{"compound": "4H-SiC", "space_group": "P63mc", "system": "P63mc starting geometry", "expt.": "SiC (R3m): volume = 10.35 Å³/atom (diffraction)", "method": "DFT-r2SCAN", "V/N [Å³/atom]": 10}
{"compound": "SrZn2InSi", "space_group": "C2", "method": "MACE-MPA-0 (machine-learned potential)", "V/N [Å³/atom]": 22}
{"compound": "YSi2", "space_group": "P6/mmm", "expt.": "volume = 17.53 Å³/atom (diffraction)", "method": "optB88-vdW", "V/N [Å³/atom]": 19}
{"compound": "ScAu2Sb", "space_group": "I4/mmm", "method": "DFT-PBEsol", "V/N [Å³/atom]": 19}